Computed values

Compound, Symmetry, System, Method, Volume [Å³ per atom], experimental value
AgAsCl6Cs, C2, -, r²SCAN, 34, -
Mg3OsSc2, P4/mmm, -, r²SCAN, 21, -
Ge3Si6Sn, Imm2, -3% isotropic strain within the (100) plane, r²SCAN, 21, -
Os2Si2Y, I4/mmm, -, GGA-PBEsol, 16, -
La2Ni2Al, Immm, -, GGA-PBEsol, 20, -
Cu2ORb2Se, Amm2, -, GGA-PBEsol, 28, -
MoS3 (molybdenum trisulfide), Imma, -, HSE06, 19, -
MoNb3C2N2, P3m1, -, HSE12+SOC, 11, -
HfO6Pb2Zr, P1, external pressure of 6 GPa, PET-OMat-S (machine-learned potential), 14, -
Co4Ni, I4/m, -, r²SCAN, 11, -
As2BaO8Ti, P-3m1, -, PET-OMAD-S (machine-learned potential), 15, -
Nb4Ni, Fmmm, external pressure of 8 GPa, GGA-PBEsol, 15, -
C, R-3m, +1.2% uniaxial strain along [0001], rVV10, 9, "unstrained C (Fd-3m): volume = 5.67 Å³/atom (313 K, diffraction)"
Al2WZn, I-4m2, +2% isotropic strain within the (001) plane, PET-OMat-S (machine-learned potential), 15, -
Al3GaRh4Y2, Amm2, -, PET-MAD-S 1.6 (machine-learned potential), 18, -
Nb2PdZr2, I4/mmm, -, BLYP, 20, -
C4Hf3Ti, P4/mmm, -, HSE06, 12, -
HfPtSe3Te, P3m1, -0.75% isotropic strain within the (0001) plane, optB88-vdW, 26, -
CdLuZnZr, I4/mmm, -, r²SCAN, 21, -
AlMo2Rh, I4/mmm, -, LDA, 14, -
PdPt2Y, Cmmm, -, BEEF-vdW, 18, -
Si3Se4, Pbam, -0.8% uniaxial strain along [010], GGA-PBEsol, 20, -
C2GeSi5, Pmm2, -, GGA-PBEsol, 15, -
BaCu2HfS4, I222, -, GGA-PBEsol, 23, -
CuHfO3, R3c, -, GGA-PBEsol, 11, -
Li2PbSe2, P-3m1, -, r²SCAN, 23, -
ReO3-type scandium fluoride, -, -, PET-MAD-S 1.6 (machine-learned potential), 16, "volume = 16.15 Å³/atom (300 K, diffraction)"
GeVZr, I4/mmm, -, r²SCAN, 17, -
GaN3Sc2, P-3m1, -, GGA-PBEsol, 11, -
O8SSeW2, Cm, -, HSE06, 13, -
Ge4SiSn3, P-43m, -, GGA-PBEsol, 27, -
NiPtRuW, Pmmm, -, GGA-PBEsol, 14, -